First-principles data

1. montroydite (mercury(II) oxide): PBE+D4 calculated bandgap energy 1.01 eV [experiment: band gap 2.2 eV (at an unstated temperature)]
2. TaLaBa2O6 in Fm-3m, no. 225: GGA-PBEsol calculated bandgap energy 3.45 eV
3. GaAl2BAs4 in P-42m, no. 111, +2.4% biaxial strain in the (001) plane: HSE06@PBE calculated bandgap energy 0.93 eV
4. Mo4SSe7 in P3m1, -1.2% biaxial strain in the (0001) plane: PBE+D3(BJ) calculated bandgap energy 0.62 eV
5. aluminum nitride: HSE06 hybrid DFT calculated bandgap energy 5.70 eV [experiment: band gap 6.2 eV (2H, 300 K)]
6. Ge5STe4 in Cm, no. 8, -1.2% biaxial strain in the (001) plane: HSE06@PBE calculated bandgap energy 0.76 eV
7. lithium hydroxide in P4/nmm, no. 129, +1% biaxial strain in the (001) plane: r²SCAN+D3(BJ) calculated bandgap energy 5.02 eV
8. Ti2ZrSr3O9 in P4/mmm, no. 123: PBE0 calculated bandgap energy 3.97 eV